YB2C2 (P4/mbm); r2SCAN; D(E) averaged from about 0.4 eV below to about 0.4 eV above EF: 0.167 states/eV per atom
SnSi5 (Imm2), (010) surface plane, 11.9 Å layer with hydrogen surface passivation; PBEsol; valence band maximum below the vacuum level: 4.28 eV
monoclinic InSe (C2/m); r²SCAN+D3(BJ); calculated band gap: 1.37 eV [observed: InSe (layered): band gap = 1.29 eV (indirect)]
BaCdSbF (P4/nmm); r2SCAN; atomic volume: 26.1 Å³/atom [observed: volume = 25.53 Å³/atom (200 K, diffraction)]
MgSnN2 (P3m1), (11-20) surface plane, thickness t = 8.6 Å; PBEsol; valence band maximum below the vacuum level: 5.11 eV
HfNCl (Pmmn), neutral chlorine vacancy, calculated in a cell of 24 atoms; r²SCAN+rVV10; M_tot per cell: 1 Bohr magnetons; max. atomic spin moment ms: 0.164 Bohr magnetons
rock-salt NaI, (110) surface plane, thickness t = 9.0 Å; PBE; CBM depth below vacuum: 2.38 eV [observed: NaI (Fm-3m): electron affinity = 1.5 eV]
GeBiInTe4 (R3m), two-dimensional (2D) nanosheet, thickness 1 layer; rev-vdW-DF2 (remark: doubtful: the gap is so narrow that the bands may be crossed or inverted); calculated direct gap Eg,dir: 0.786 eV